First-principles data

| Compound | Space group | Case | Functional | Remark | Result | measured |
|---|---|---|---|---|---|---|
| kagome FeGe | - | - | HSE12 | - | density of states within about 0.4 eV of the Fermi level 0.269 states/eV per atom; spin polarisation near the Fermi level 6.77 %; largest spin moment on one atom 2.747 μB | ordered moment 1.5 μB (B35-type hexagonal kagome (CoSn type), single crystal, for Fe, neutron scattering) |
| HfPtGa6 | No. 166 | Ta_Hf defect, 12.5% Ta | r²SCAN | - | density of states within about 0.4 eV of the Fermi level 0.275 states/eV per atom | - |
| Y4CuSeS2 | No. 10 | Cl_Se defect, 1 in 4 | HISS | - | density of states within about 0.4 eV of the Fermi level 0.422 states/eV per atom | - |
| Nb4B2SnAs | P-6m2 | Ta substituting for Nb (site 1 of 2), 1 in 16 | LDA | - | density of states within about 0.4 eV of the Fermi level 0.361 states/eV per atom | - |
| TiRhPtZn | I-4m2 | Mn substituting for Rh, 12.5% Mn | r²SCAN | - | density of states within about 0.4 eV of the Fermi level 0.397 states/eV per atom; spin polarisation near the Fermi level -7.46 %; net spin moment of the cell 2.729 μB; largest spin moment on one atom 3.712 μB | - |
| Ba3LaO4 | No. 12 | neutral Vac_O defect (next to 5 Ba and 1 La), 32-atom cell | OFR2 | - | density of states within about 0.4 eV of the Fermi level 0.338 states/eV per atom | - |
| TaNbInC | P-6m2 | - | HSE06 | - | density of states within about 0.4 eV of the Fermi level 0.341 states/eV per atom | - |
| W3Al8 | No. 12 | - | r²SCAN | - | density of states within about 0.4 eV of the Fermi level 0.180 states/eV per atom | - |
| IrRh3 | No. 139 | Mn_Rh defect (site 1 of 2), 1 in 24 | r²SCAN | - | density of states within about 0.4 eV of the Fermi level 1.137 states/eV per atom; spin polarisation near the Fermi level 0.16 %; largest spin moment on one atom 3.786 μB | - |
| Au | Fm-3m | - | LDA (VWN) | doubtful | density of states within about 0.4 eV of the Fermi level 0.361 states/eV per atom | - |
| Ag5Te2Se | No. 15 | - | HSE03 | - | density of states within about 0.4 eV of the Fermi level 0.335 states/eV per atom | - |
| LiBa3Ta2O9 | P-3m1 | Zr substituting for Ta, 1 in 6 | r²SCAN+SOC | - | density of states within about 0.4 eV of the Fermi level 0.689 states/eV per atom | - |
| HfZrAl3 | No. 5 | - | PBEsol | - | density of states within about 0.4 eV of the Fermi level 0.545 states/eV per atom | - |
| Sc10As3Se3 | P31m | neutral Sc vacancy (15-fold site), 48-atom cell | HSE06 | - | density of states within about 0.4 eV of the Fermi level 0.543 states/eV per atom | - |
| Fe11Si5 | No. 221 | Ir_Si defect (site 3 of 3), 1 in 10 | r²SCAN | - | density of states within about 0.4 eV of the Fermi level 0.648 states/eV per atom; spin polarisation near the Fermi level -39.32 %; net spin moment of the cell 51.28 μB; largest spin moment on one atom 2.828 μB | - |
| Ta3Nb4C7 | No. 166 | P_C defect (site 2 of 4), 14.3% P | vdW-DF2 | - | density of states within about 0.4 eV of the Fermi level 0.377 states/eV per atom | - |
| InCrFBr2 | No. 123 | neutral In_Cr defect, 30-atom cell | PBEsol | - | density of states within about 0.4 eV of the Fermi level 0.147 states/eV per atom; net spin moment of the cell 18.98 μB; largest spin moment on one atom 3.133 μB | - |
| 211 MAX phase Ta2AlC | - | - | optPBE-vdW | - | density of states within about 0.4 eV of the Fermi level 0.316 states/eV per atom | - |
| Nb5WC3 | P3m1 | Ta substituting for W, 1 in 4 | HSE06 | - | density of states within about 0.4 eV of the Fermi level 0.290 states/eV per atom | - |
| Ir8SiO15 | R3 | close pair | SG4 | - | density of states within about 0.4 eV of the Fermi level 0.581 states/eV per atom | - |
| Hf2Zr2TiSe10 | No. 156 | neutral Zr_Hf defect (site 1 of 2), 45-atom cell | rVV10 | - | density of states within about 0.4 eV of the Fermi level 0.216 states/eV per atom | - |
| LaPtAuAl5 | No. 44 | Sr_La defect, 1 in 4 | PBEsol | - | density of states within about 0.4 eV of the Fermi level 0.307 states/eV per atom | - |
| LaNiAl4Ge2 | No. 166 | neutral Vac_La defect, 32-atom cell | r²SCAN+rVV10 | - | density of states within about 0.4 eV of the Fermi level 0.325 states/eV per atom | - |
| Sr2Pt4Zn3In | No. 115 | Sn_In defect, 1 in 4 | rMS-RPBEl | - | density of states within about 0.4 eV of the Fermi level 0.354 states/eV per atom | - |
| Nb5Si3 | Fmmm | - | OFR2 | - | density of states within about 0.4 eV of the Fermi level 0.420 states/eV per atom | - |
| A15 Cr3Rh | - | - | AM05 | - | density of states within about 0.4 eV of the Fermi level 1.421 states/eV per atom | - |
| Mn3N2 | No. 123 | Ge_Mn defect (5-fold site), 1 in 24 | r²SCAN | - | density of states within about 0.4 eV of the Fermi level 0.314 states/eV per atom; spin polarisation near the Fermi level -2.55 %; net spin moment of the cell 3.308 μB; largest spin moment on one atom 3.813 μB | - |
| Ca2Ru2O7 | I41/amd | - | rev-vdW-DF2 | - | density of states within about 0.4 eV of the Fermi level 0.703 states/eV per atom | - |
| Sn4GeSi7 | P1 | Ga substituting for Sn (site 2 of 4), 1 in 12 | HSE06 | - | density of states within about 0.4 eV of the Fermi level 0.045 states/eV per atom | - |
| TiPdGe | P31m | - | r²SCAN | - | density of states within about 0.4 eV of the Fermi level 0.579 states/eV per atom | - |
| Zn3Pd5 | Cmmm | - | BEEF-vdW | - | density of states within about 0.4 eV of the Fermi level 0.371 states/eV per atom | - |
| In4Sb2Te9 | No. 12 | - | PBEsol+D3(BJ) | - | density of states within about 0.4 eV of the Fermi level 0.318 states/eV per atom | - |